Simulation summary

With PBE0@PBE, we obtain for ZnSiN2 (space group P3m1) a calculated max. energy gap near EF of 2.778 eV and a calculated energy separation between the highest filled and lowest empty states of 2.778 eV. Calculations on the (100) Li2GeO3 surface (space group Cmc21) (14.4 Å slab) with PBE+D3 yield an ionization potential (IP) of 6.33 eV. With HSE06@PBE, we obtain for SnGe3S4 (space group Pm) a calculated max. energy gap near EF of 1.405 eV and a calculated energy separation between the highest filled and lowest empty states of 1.405 eV. Experimentally, Ge0.75Sn0.25S (Pnma) has a band gap of 1.4 eV (nanostructure, diffuse reflectance). Calculations on the (010) surface of ZrTiSi4 (space group Pmmn) (5.4 Å film) with DFT (PBEsol) (remark: doubtful: it includes the strain energy of another functional's geometry) yield a surface energy σ of 1.94 J m-2. Calculations on GeSi2C2Sn (space group P3m1) with DFT (r2SCAN) yield a calculated band gap of 0.00 eV. Calculations on Zn2Cu5 (space group C2/m) with DFT (PBEsol) yield a minimum distance between any two atoms of 2.522 angstrom. With revPBE+D3, we obtain for a two-dimensional (2D) nanosheet of In2TeSe (space group R3m) (2-layer stack) (remark: doubtful) an ionization potential (IP) of 5.65 eV. Calculations on TiHf2N3 (space group Immm) with rev-vdW-DF2 (remark: doubtful: it includes the strain energy of another functional's geometry) yield a formation energy per atom of -1.99 eV atom⁻¹. Calculations on GaNi2CeAs (space group I4mm) with DFT (r2SCAN) (remark: doubtful: it includes the strain energy of another functional's geometry) yield a formation energy per atom of -0.73 eV atom⁻¹. With HSE06@PBE, we obtain for a sheet of GaSe an electron affinity of 3.34 eV. With PET-OMat-S (machine-learned potential), we obtain for MoNb3CN2 (space group I4mm) a lowest optical phonon frequency at Γ (imaginary shown as negative) of -101.3 1/cm. Calculations on AlGa2PAs2 (space group I-4m2) with DFT (PBEsol) (remark: doubtful) yield a static dielectric constant ε0 of 13.4. With DFT (r2SCAN), we obtain for Pb4TeS3 (space group Pm-3m) a calculated band gap of 0.39 eV. Calculations on NbTaS2Se2 (space group C2/m) with DFT-LDA yield a calculated band gap of 0.00 eV. Calculations on MnP-type NiGe with DFT (r2SCAN) yield a formation energy per atom of -0.28 eV atom⁻¹. Calculations on the (11-20) ZnMgO2 surface (space group P3m1) (8.2 Å slab) with hybrid DFT (HSE06) yield a calculated band gap of 3.80 eV. In experiments on ZnMgO2 (alloy, P63mc), the band gap is 4.5 eV (film). Calculations on a substitutional yttrium impurity at the zirconium site (Y_Zr) in tetragonal Al3Zr (doped with 25% yttrium) with DFT (r2SCAN) yield a density of states within about 0.4 eV of the Fermi energy of 0.266 states/eV per atom. Calculations on the (100) surface of CaMn2Ge2 (space group I4/mmm) (5.9 Å film) with DFT (PBE) (remark: doubtful: it includes the strain energy of another functional's geometry) yield a surface energy σ of 1.52 J m-2. Calculations on Cd substituting for Al in Sc2InAlO6 (space group R3) (1 in 4) with DFT (r2SCAN) yield a substitution energy E_sub of 7.13 eV. Calculations on Ge substituting for Sb (next to 1 S) in a sheet of Sb4S3Te3 (1 in 8) with DFT (PBE) yield a lattice parameter a of 4.059 angstrom, a lattice constant b of 7.236 angstrom, a geometric thickness (center to center of the outermost atoms) of 7.472 angstrom, an avg. dopant–NN distance of 2.362 angstrom and a relative change in area per atom of -0.979 %. With PBE+U+D3, we obtain for the (100) surface of LaCuOSe (space group P4/nmm) (6.0 Å film) (remark: doubtful: it includes the strain energy of another functional's geometry) a surface energy σ of 1.23 J m-2. Calculations on the (0001) surface of α-quartz SiO2 (space group P3221) (9.1 Å film) with HSE06@PBE yield an electron affinity of 4.11 eV. When SiO2 (phase not stated) is measured, the electron affinity is 0.9 eV. Calculations on SnPb2Se2Te (space group Imm2) with PET-OMat-S (machine-learned potential) yield an average volume per atom of 31.2 Å³ per atom. With rev-vdW-DF2, we obtain for TaSiC2 (space group R3m) a density of states within about 0.4 eV of the Fermi energy of 0.335 states/eV per atom.